{"formula": "trigonal SrZnCdF6", "sg": "P312", "case": "+2% biaxial strain in the (0001) plane, other dimensions held", "xc": "HSE06", "calculated band-gap energy [eV]": 6.38}
{"formula": "rhombohedral Ge3SbGaTe6", "sg": "R3m", "xc": "r2SCAN+rVV10", "calculated band-gap energy [eV]": 0.00}
{"formula": "diamond (C)", "case": "+2.4% biaxial strain in the (110) plane, other dimensions held", "xc": "SCC-DFTB (tight binding)", "calculated band-gap energy [eV]": 6.11, "expt.": "unstrained C (diamond, Fd-3m): band gap 5.45 eV"}
{"formula": "monoclinic ordered AgBr0.5I0.75Cl0.75", "sg": "Cm", "xc": "r2SCAN+D3(BJ)", "calculated band-gap energy [eV]": 0.00}
{"formula": "hexagonal LaZrZn6", "sg": "P-6m2", "xc": "HSE06", "calculated band-gap energy [eV]": 0.00}
{"formula": "trigonal ordered Cd0.5Zn0.5S0.625Se0.375", "sg": "P3m1", "case": "on the lattice of Mg4Zn4S5Se3", "xc": "HSE06", "calculated band-gap energy [eV]": 1.74}
{"formula": "orthorhombic Li2GeO3", "sg": "Cmc21", "xc": "PBEsol+D3(BJ)", "calculated band-gap energy [eV]": 3.71, "expt.": "optical gap 6.0 eV"}
{"formula": "D022 NbPd3", "sg": "I4/mmm", "case": "-1.5% biaxial strain in the (110) plane, other dimensions held", "xc": "PBEsol", "calculated band-gap energy [eV]": 0.00}
{"formula": "triclinic Cu2CdSnS2TeSe", "sg": "P1", "xc": "SCAN", "remark": "doubtful: the gap is so narrow that the bands may be crossed or inverted", "calculated band-gap energy [eV]": 0.03}
{"formula": "TiGe", "sg": "Imm2", "case": "on the lattice of SnGe", "xc": "HSEsol", "remark": "doubtful", "calculated band-gap energy [eV]": 0.31}
{"formula": "MgSiO3 post-perovskite", "xc": "HISS", "calculated band-gap energy [eV]": 8.64, "expt.": "MgSiO3 (enstatite, Pbca): band gap 8.8 eV (300 K, normal-incidence specular reflectance)"}
{"formula": "SrPtO3", "sg": "Imma", "xc": "GW (G0W0 from r2SCAN)", "calculated band-gap energy [eV]": 1.03}
{"formula": "rhombohedral MgAgI3", "sg": "R-3", "xc": "HSE06", "calculated band-gap energy [eV]": 3.80}
{"formula": "tetragonal ZnAlBO4", "sg": "I-4", "xc": "DD-r2SCANH", "calculated band-gap energy [eV]": 8.06}
{"formula": "rhombohedral SrTiO3", "sg": "R-3", "case": "-1.5% biaxial strain in the (10-10) plane", "xc": "TASK", "calculated band-gap energy [eV]": 4.55, "expt.": "unstrained SrTiO3 (perovskite, Pm-3m): band gap 3.3 eV"}
{"formula": "Ni2Ge", "sg": "P63/mmc", "case": "+1% biaxial strain in the (11-20) plane, other dimensions held", "xc": "HISS", "calculated band-gap energy [eV]": 0.00}
{"formula": "rhombohedral Ca2PdAl3", "sg": "R-3m", "xc": "HSE06", "calculated band-gap energy [eV]": 0.00}
{"formula": "cubic TiRuRhMg", "sg": "F-43m", "xc": "HSE06", "calculated band-gap energy [eV]": 0.00}
{"formula": "hexagonal RbY2InS4", "sg": "P-6m2", "xc": "r2SCAN", "calculated band-gap energy [eV]": 2.00}
{"formula": "rhombohedral YCd2SbO6", "sg": "R3", "xc": "HISS", "calculated band-gap energy [eV]": 4.62}
{"formula": "tetragonal NaAlTe2", "sg": "I4/mcm", "xc": "SCAN+rVV10", "calculated band-gap energy [eV]": 1.70}
{"formula": "hexagonal ordered ZrAgGa0.5Al0.5", "sg": "P-6m2", "xc": "PBEsol+SOC", "calculated band-gap energy [eV]": 0.00}
{"formula": "N2S3O", "sg": "Cc", "xc": "LDA", "calculated band-gap energy [eV]": 2.19}
{"formula": "zircon ScVO4", "xc": "HSE03", "calculated band-gap energy [eV]": 3.89, "expt.": "optical gap 3.49 eV (77 K, lowest band of the luminescence excitation spectrum)"}